{"compound": "Ba₈Ca₃Nb₅O₂₄", "space_group": "I4/mmm, No. 139", "method": "r2SCAN meta-GGA", "cell volume per atom [A^3/atom]": 14.9}
{"compound": "Zr₃TiC₂", "space_group": "R3m, No. 160", "method": "r2SCAN meta-GGA", "cell volume per atom [A^3/atom]": 16.3}
{"compound": "Ba3SrZn2W2O12", "space_group": "R3m", "method": "r²SCAN+rVV10", "cell volume per atom [A^3/atom]": 13.1}
{"compound": "Fe₄Al₃", "space_group": "I4/mmm, No. 139", "method": "r2SCAN meta-GGA", "cell volume per atom [A^3/atom]": 12.7}
{"compound": "indium trifluoride (InF₃)", "space_group": "R3̄c, No. 167", "experiment": "volume 15.19 Å³/atom (diffraction)", "method": "r²SCAN+rVV10", "cell volume per atom [A^3/atom]": 14.0}
{"compound": "Ni₅Ge₂", "space_group": "P6₃cm, No. 185", "method": "r2SCAN meta-GGA", "cell volume per atom [A^3/atom]": 11.5}
{"compound": "Ti₆ON₂", "space_group": "P4₂/mnm, No. 136", "method": "r2SCAN meta-GGA", "cell volume per atom [A^3/atom]": 12.2}
{"compound": "VBe₈Sn₃Si₄P₁₆", "space_group": "I4̄, No. 82", "method": "HSEsol", "cell volume per atom [A^3/atom]": 17.6}